MgOF (C2/m, No. 12) | HSE06 | volume 10 Å³/atom
C49 TiSi2 (Cmcm), +2% biaxial strain in the (100) plane | HISS | volume 14 Å³/atom; vs experimental value: unstrained TiSi2 (Fddd): volume 14.14 Å³/atom (diffraction)
Au2Al (Cmmm, No. 65) | PBEsol | theoretical band gap 0.0 eV; vs experimental value: Au2Al (phase not stated): band gap 0 eV (metallic, no gap)
FrAuS (Cmcm, No. 63) | r2SCAN+D3(BJ) | mean electronic relative permittivity 4.274 | long-wavelength refractive index (mean over directions) 2.067
K2NaGaI4 (P2/m, No. 10) | r2SCAN (remark: doubtful) | hole mass (harmonic mean over directions) 1.899 m_e
CaPtSiGe2 (I4mm, No. 107), +1.2% (110) biaxial strain | r2SCAN | theoretical band gap 0.0 eV
InBPSb (Pmm2) | PBEsol (remark: without LO-TO splitting) | highest zone-center phonon frequency 777 cm-1
Ba2Pd (I4/mmm, No. 139) | PBEsol | elastic constant C44 5.56 GPa | Poisson's ratio (Hill average) 0.325 | longitudinal speed of sound in a polycrystal 2.321 km/s | transverse speed of sound in a polycrystal 1.181 km/s | elastic Debye temperature 118.0 K